DFT results

| formula | symmetry | system | method | computed E_gap [eV] | lab value |
|---|---|---|---|---|---|
| LaRbO2 | R-3m | at 10 GPa | AM05 | 0.88 | - |
| PbBi₂Te₄ | - | sheet | HSE06@PBE | 1.32 | - |
| GaAlAsBi | I212121 | -1% biaxial strain in the (001) plane | PBE0 | 1.30 | - |
| monoclinic Sc₃YB₂N₆ | Cm | - | PBEsol | 2.06 | - |
| SnPtSe₄ | - | sheet, uniaxially strained in-plane by +2.4%, normal to a shortest lattice vector, remaining dimensions unchanged | PBE | 0.88 | - |
| rhombohedral ScGa₂AlO₆ | R3 | - | r²SCAN | 4.88 | - |
| orthorhombic silver arsenide | Pmm2 | - | rev-vdW-DF2 | 0.00 | - |
| monoclinic HZO | P2₁/m | +0.5% axial strain in the [100] direction | PBEsol | 4.24 | - |
| arsenic tritelluride | - | sheet, under an in-plane biaxial strain of +0.8% | PBE0@PBE | 1.50 | - |
| orthorhombic copper(II) selenate | Cmcm | +0.75% axial strain in the [100] direction | PBEsol | 0.00 | - |
| tetragonal Fe₂CoNi | P4/mmm | (001) in-plane biaxial strain of -1% | PBE | 0.00 | - |
| CaZnO2 | P3m1 | - | PBEsol | 1.65 | - |
| cubic Ba₂ZrTiO₆ | Fm3̄m | +1.5% axial strain in the [110] direction | PBE0+D3(BJ) | 4.58 | unstrained Ba2ZrTiO6 (alloy, Pm-3m): band gap = 3.3 eV (diffuse reflectance) |
| tetragonal MnAu₂ | I4/mmm | - | PBEsol | 0.00 | - |
| cubic perovskite barium tin oxide | - | (111) in-plane biaxial strain of +1% | rev-vdW-DF2 | 0.67 | unstrained BaSnO3 (cubic perovskite, Pm-3m): band gap = 3.17 eV (single crystal, 5 K, optical absorption) |
| mercury(II) bromide | - | sheet | PBE | 2.09 | - |
| rhombohedral B₆N₅As | R32 | external pressure of 1.5 GPa | LDA | 1.52 | - |
| TiSi | Cmmm | -3% uniaxial strain along [001], other dimensions held | PBEsol | 0.00 | unstrained TiSi (Pnma): band gap = 0 eV (metallic, no gap) |
| cubic zirconium dioxide | - | - | PBE0@PBE | 6.12 | band gap = 5.8 eV (cubic fluorite, indirect) |
| quartz-type germania | - | under biaxial strain of +2.4% in the (0001) plane, other dimensions fixed | PBE | 3.11 | unstrained GeO2 (hexagonal, quartz type, P3121): band gap = 6.6 eV |
| rhombohedral FeCu | R3̄m | - | PW91 | 0.00 | - |
| rhombohedral LaInSTe | R3m | - | revTPSS | 0.77 | - |
| Sn3Si5Ge8 | Pmm2 | - | LDA+SOC | 0.00 | - |
| orthorhombic SrHf₇ | Pmm2 | (001) in-plane biaxial strain of +1.5% | BLYP | 0.00 | - |
| trigonal InAl₂P₂As | P3m1 | - | revPBE+D3(BJ) | 0.70 | - |
| ZrSiC2 | R3m | +1.5% biaxial strain in the (0001) plane | GW (G0W0@PBEsol) | 1.48 | - |
| CdHg4S5 | I-4m2 | - | HSE06 | 0.62 | - |
| WC-type vanadium monocarbide | - | under biaxial strain of +2% in the (0001) plane, other dimensions fixed | WC | 0.00 | unstrained VC (NaCl type, Fm-3m): band gap = 0 eV (a metal, no gap) |
| cubic LuYAl₂O₆ | Fm3̄m | - | HSE06@PBE | 4.81 | - |
| aluminum nitride | - | - | HSE06 | 5.55 | band gap = 6.2 eV (adamantine, 300 K) |
| monoclinic HfNb₂N₃ | P2/m | - | SCAN | 0.00 | - |
| tetragonal SrSnHf₂O₆ | P4/mmm | - | WC | 2.95 | - |